Rb<sub>2</sub>TlInSe<sub>4</sub> (I-42m, #121), temperature: 600, bands: hse06, doping: 19 by Boltzmann transport at a constant relaxation time (r²SCAN's bands fitted to HSE06's, with spin-orbit coupling) => S (p = 10¹⁹ cm⁻³, T = 600 K, constant τ) 442 μV/K, hole conductivity effective mass at 600 K and a carrier concentration of 10¹⁹ cm⁻³ 1.36 m_e, N<sub>v</sub>*K* for 10¹⁹ holes/cm³ at T = 600 K 1.2, power factor S²σ at optimal hole doping at 600 K for a relaxation time of 10 fs 21.3 μW/(cm K²), best-axis power factor S²σ at optimal hole doping at 600 K for a relaxation time of 10 fs 26.4 μW/(cm K²), p-type PF_best/PF_worst at 600 K and the optimal doping for the best axis 1.4
BaMoO4 (P21/c) by r²SCAN+U => mean atomic volume 15 Å³/atom [experiment: BaMoO4 (I41/a): volume 16.67 Å³/atom (298 K, diffraction)]
V<sub>2</sub>O<sub>5</sub> (C2/m, #12), temperature: 300 by Boltzmann equation in PET-MAD, on a structure that the potential relaxed and DFT didn't => MLIP-BTE ⟨κ<sub>lat</sub>⟩ at 300 K 4.66 W/(m·K), lattice thermal conductivity along the most conductive direction at 300 K from the Boltzmann transport equation with a machine-learned potential 7.51 W/(m·K), phonon thermal conductivity κ<sub>ph</sub> in the direction where it is lowest, from the Boltzmann equation with an ML potential at 300 K 1.92 W/(m·K), lattice thermal conductivity anisotropy ratio κ<sub>max</sub>/κ<sub>min</sub> at 300 K (BTE, machine-learned potential) 3.91, directionally averaged lattice thermal conductivity κ<sub>L</sub> of the isotopically pure crystal at 300 K from the phonon BTE with an ML potential 4.66 W/(m·K), mean relative phonon linewidth at 300 K (BTE, machine-learning potential) 3.80 % [experiment: V2O5 (Pmmn): thermal conductivity 4.4 W/(m K) (298 K)]
epsilon-Cu<sub>15</sub>Si<sub>4</sub>(110) surface by r2SCAN meta-GGA => surface energy per unit area 1.6 J/m2
Fe<sub>3</sub>Co<sub>2</sub>Sn (P-3m1, #164) by r2SCAN meta-GGA => magnetic moment per atom 1.9 μB per atom
Pr<sub>4</sub>InTe<sub>3</sub> (Pm-3m, #221) by r²SCAN+rVV10 => formation energy from the elements -1.5 eV atom⁻¹
tetragonal Na3NdAs (P4/nmm, no. 129) by r2SCAN meta-GGA => r2SCAN electron-phonon resistivity at 300 K in the lowest-resistivity direction 17.92 micro-ohm cm, resistivity anisotropy ρ<sub>max</sub>/ρ<sub>min</sub> (r2SCAN) 3.83, Ziman resistivity ρ<sub>e</sub>-ph at T = 77 K (r²SCAN) 4.83 micro-ohm cm, r2SCAN relative temperature coefficient of the electron-phonon resistivity, d(ln ρ)/dT, at 300 K 0.346 % per K, electron mean free time in the Drude model at 300 K 20.4 fs, r2SCAN plasma frequency 3.18 eV
LiCu<sub>4</sub>B<sub>10</sub>C<sub>10</sub>N<sub>10</sub>I<sub>5</sub> (P1, #1) by r²SCAN+rVV10 => mean atomic volume 14 Å³/atom
In<sub>3</sub>GeO<sub>6</sub> (Ia-3, #206) by r2SCAN meta-GGA => smallest principal value of ħω_p 3.12 eV, intermediate-to-maximum principal plasma frequency ratio 1, solar-weighted absorptance of a planar surface 60 %, luminous transmittance in daylight (10 nm film) 96 %, −ε<sub>1</sub>/ε<sub>2</sub> at 633 nm 0.00, reflectivity at 633 nm 2 %
Mg<sub>4</sub>FeS<sub>5</sub> (R-3m, #166) by HSE06 hybrid DFT => calculated E<sub>g</sub>^dir 3.17 eV
Sr<sub>2</sub>BiF<sub>2</sub>(102) surface (I4/mmm, #139) by r²SCAN+rVV10 => workfunction 3.0 eV
Bi<sub>2</sub>Ti<sub>2</sub>O<sub>7</sub> (Cc, #9) by r2SCAN meta-GGA => mean atomic volume 13 Å³/atom